compound; space group; system; method; remark; result; measured
Ga3InSe3S; #6; sheet, 1 layer; r2SCAN+D4; -; calculated smallest direct gap 2.433 eV; -
At2Br; #5; sheet, 4 layers; HSE06+D3(BJ); -; ionization potential 6.5 eV; -
GeSi7; #121; Si-site Sb (Sb_Si) (site 2 of 3), 1 in 28; PET-OMat-S (machine-learned potential); -; substitution energy 0.9 eV; -
GeS2 (germanium disulfide); #43; (010) facet, 9.4 Å film; optB88-vdW; -; electron affinity 4.9 eV; -
PtRb4As2; #166; -; DFT-PBEsol; -; formation energy -0.3 eV/atom; -
Cu6Pt; #166; (10-11) facet, 10.4 Å film; MS-PBEl; -; density of states within about 0.2 eV of the Fermi level 0.343 states/eV per atom; -
SnAlMn4C2; #187; neutral Al monovacancy (V_Al), 32-atom cell; hybrid DFT (HSE06); not the ground state; "density of states within about 0.4 eV of the Fermi level 0.343 states/eV per atom; spin polarisation near the Fermi level 10.16 %; largest spin moment on one atom 3.269 μB"; -
CsCoCl3 (cesium cobalt trichloride); #194; Co-site Cu (Cu_Co), 25% Cu; DFT (LDA); -; "density of states within about 0.4 eV of the Fermi level 0.696 states/eV per atom; spin polarisation near the Fermi level -64.89 %; net spin moment of the cell 9.966 μB; largest spin moment on one atom 2.428 μB"; -
NaC2O2; #14; Na-site K (K_Na), 1 in 8; revPBE0; -; "calculated widest gap near the Fermi level 4.838 eV; calculated gap between filled and empty levels 4.838 eV"; -
Ni3Co3W2; #155; (10-10) facet, 3.9 Å film; r2SCAN+rVV10; -; magnetic moment 0.5 μB/atom; -
Zn5Hg2S6Te; #160; neutral Hg monovacancy (V_Hg) (site 1 of 2), 42-atom cell; r2SCAN+D3(BJ); doubtful; "net spin moment of the cell 0.493 μB; largest spin moment on one atom 0.070 μB"; -
FrGaS2; C2/c; -; hybrid DFT (HSE06); -; formation energy -1.1 eV/atom; -
Cd3S2Te; Imm2; -; r2SCAN+D3(BJ)-ATM+SOC; doubtful: it includes the strain energy of another functional's geometry; formation energy -0.7 eV/atom; -
Ga4Ti2Sc; #139; (101) facet, 16.6 Å film; hybrid DFT (HSE06); -; density of states within about 0.2 eV of the Fermi level 0.590 states/eV per atom; -
TaCr3Ag2S8; #166; neutral Cr monovacancy (V_Cr), 28-atom cell, from the pure elements; DFT-PBEsol; -; formation energy 3.0 eV; -
BiSrSe2F; #129; sheet, 2 layers; HISS; -; calculated band gap 0.9 eV; -
Rh2Ti; #65; -; DFT (r2SCAN); -; volume 14 Å³/atom; -
MnRbI3; #2; I-site Te (Te_I) (4-fold site), 1 in 18; DFT (r2SCAN); -; "net spin moment of the cell 1 μB; largest spin moment on one atom 4.487 μB"; -
ilmenite-type calcium stannate; -; -; DFT-PBEsol; -; volume 13 Å³/atom; volume 13.29 Å³/atom (diffraction)
Y8Ge5Te; #82; Ge-site Ni (Ni_Ge) (site 1 of 2), 1 in 10; DFT (r2SCAN); -; density of states within about 0.4 eV of the Fermi level 0.567 states/eV per atom; -
Cr3Si-type NiV3; -; vanadium-site Zr (Zr_V), 1 in 24; N12; doubtful: it includes the strain energy of another functional's geometry; substitution energy 0.6 eV; -
Hf3S4SeTe; #8; sheet, 2 layers; HSE06+D3; -; calculated band gap 0.7 eV; -
MgBe2P2; P-3m1; (11-20) surface, 7.3 Å film; hybrid DFT (HSE06); -; "mean distance to the nearest neighbour 2.225 Å; distance between the film's outermost nuclei 5.673 Å; shortest distance between two atoms 2.108 Å"; -
Al5Mo; #182; Al-site Ir (Ir_Al) (site 2 of 3), 1 in 40; DFT-PBEsol; -; substitution energy -0.1 eV; -
YGeS; #139; -; HISS; -; calculated band gap 0.0 eV; -
Bi2HgSn2; #2; (001) facet, 17.2 Å film; HSE12; doubtful: it includes the strain energy of another functional's geometry; surface energy 0.4 J/m2; -
CoPS (cobalt phosphosulfide); #31; neutral S antisite on the P site (S_P), 24-atom cell; HISS; -; "calculated gap between filled and empty levels 0.000 eV; net spin moment of the cell 1 μB; largest spin moment on one atom 0.736 μB"; -
Hg2NaRbBr6; #148; (11-20) facet, 10.7 Å film; hybrid DFT (HSE06); -; electron affinity 3.7 eV; -
InScN2; Pmc21; -; PET-OMat-S (machine-learned potential); -; volume 15 Å³/atom; -
SnCuPdSc; #216; (110) facet, 4.5 Å film; hybrid DFT (HSE06); -; calculated band gap 0.0 eV; -
AgPdSrBa; #216; (110) facet, 10.8 Å film; hybrid DFT (HSE06); doubtful: it includes the strain energy of another functional's geometry; surface energy 0.4 J/m2; -
AlMoSr4O8; #65; neutral Sr monovacancy (V_Sr) (site 1 of 2), 28-atom cell; DFT-PBEsol; -; "density of states within about 0.4 eV of the Fermi level 0.002 states/eV per atom; net spin moment of the cell 0.000 μB"; -